Simulation summary

Al2CuAgTe2Se2 (C2) | HSE06 hybrid DFT | theoretical lowest direct bandgap 1.90 eV | theoretical Eg (with SOC) 1.76 eV
W2Ta5 (R-3m), (11-20) slab | r²SCAN+rVV10 | surface energy σ 3.14 J/m2
AlNbHfC (P-3m1) | r2SCAN meta-GGA | ΔEf -0.67 eV/atom
Nb2CuSi2 (P4/mbm), (211) surface | r2SCAN meta-GGA | work function φ 4.49 eV
OsLuTm (Pnma), (010) slab | r2SCAN meta-GGA | surface energy σ 1.37 J/m2
Hf3C2 (Fddd), (001) surface | r2SCAN meta-GGA | work function φ 3.27 eV
Al2ZnRh3 (P4/mmm) | r2SCAN meta-GGA | G-modulus 112 GPa | Young's modulus 285 GPa
cristobalite-type BAsO4 (I-4) | HSE06 hybrid DFT | theoretical Eg 6.88 eV
Bi2CoFeO6 (P4mm) | r2SCAN meta-GGA | average volume per atom 13.1 A^3/atom
GaY3Te2 (C2/m) | r²SCAN+rVV10 | ΔEf -1.34 eV/atom
3C-SiC (F-43m) | HSE06 hybrid DFT | hole Fermi surface complexity factor (HSE06) 8.5 | HSE06 hole effective mass along the lightest direction 0.68 m_e | largest principal hole effective mass (HSE06) 0.68 m_e | smallest HSE06 direct gap between the top two valence bands near the band edge 0.00 eV | assured hole Fermi surface complexity factor (HSE06) 8.5 | assured m*_DOS,h (HSE06) 2.83 m_e
Mn2Na3SbO6 (C2/m) | r2SCAN meta-GGA | bulk elastic modulus 102 GPa
AlN (aluminum nitride), iron on the aluminum site (FeAl) | the study of a defect (r²SCAN, against HSE06's band edges) | defect formation energy at mid-gap under the most favorable growth conditions 1.44 eV
ThOTe (thorium oxytelluride) (P4/nmm) | r²SCANh | average volume per atom 24.4 A^3/atom [experiment: volume 21.27 Å³/atom (100 K, diffraction)]
Ga2FeO4 (Imma) | HSE06 hybrid DFT | largest atom-resolved magnetic moment 3.44 μB | saturation magnetization 0.00 T | FM stabilisation energy against the most favourable competing order -24 meV per magnetic atom
thortveitite-type cadmium pyroarsenate (C2/m) | r²SCAN+rVV10 | total magnetic moment per atom 0.00 Bohr magnetons per atom
NaCu7In8S16 (I-4) | r²SCANh | mass density 4.53 g/cm^3 | energy relative to competing phases 18 meV atom⁻¹
LaSn5 (P4/mmm) | r²SCAN+rVV10 | average volume per atom 28.1 A^3/atom
Y3CBi (Pm-3m), (100) slab | r2SCAN meta-GGA | surface energy σ 0.78 J/m2
Zn2Ga2S5 (R3m) | HSE06 hybrid DFT | theoretical lowest direct bandgap 0.50 eV
ThCCl (C2/m) | r²SCAN+D4 | mass density 7.06 g/cm^3 | energy relative to competing phases -74 meV atom⁻¹ | total density of states (TDOS) at EF 0.37 per eV per atom
KAlMo2O8 (potassium aluminum molybdate) (P-3m1) | r²SCAN+rVV10 | average volume per atom 15.2 A^3/atom
Sn3Zr5Si (P6_3/mcm), (10-10) slab | r2SCAN meta-GGA (remark: on (10−10), next to Zr) | EFS(H2 dissociation, adjacent fragments, r²SCAN) -1.26 eV
TiHf2N3 (P6_3/mmc) | r2SCAN meta-GGA | average volume per atom 11.1 A^3/atom
YSbS3 (P2_1/c) | r²SCAN+rVV10 | donor level depth EC − ED (hydrogenic model) 84.0 meV | orbit radius of a donor electron in the hydrogenic model 6.8 Å | static permittivity εs in the screened Coulomb potential of a point charge 12.4
ZnK6Se4 (P6_3mc) | r²SCAN+rVV10 | average volume per atom 31.5 A^3/atom
Gd2Hf2O7 (gadolinium hafnate) (Fd-3m), (110) slab | r2SCAN meta-GGA | ionisation energy 5.65 eV
Ga4Co2Mn (R-3m), (11-20) slab | r2SCAN meta-GGA | surface energy σ 1.48 J/m2
Sn6Fe6Tm (P6/mmm), (20-21) slab | r2SCAN meta-GGA | surface energy σ 1.13 J/m2
As16S17 (P2) | r²SCAN+rVV10 | ΔEf -0.14 eV/atom
YPS (Pnma), (100) slab | r2SCAN meta-GGA (remark: on (100), next to P and Y) | dissociative adsorption barrier of gas-phase H2 (r2SCAN) 0.831 eV | r2SCAN E_act for H2_ads dissociation 1.01 eV | r2SCAN saddle-point energy for H2 dissociation 0.83 eV | EFS(H2 dissociation, adjacent fragments, r²SCAN) 0.83 eV
LaYO4 (Cm) | a search for surface states (r²SCAN) | theoretical energy depth to which empty surface states extend into the bandgap 0.25 eV | theoretical band gap narrowing due to occupied surface states 0.31 eV | theoretical total in-gap energy width of surface states 0.57 eV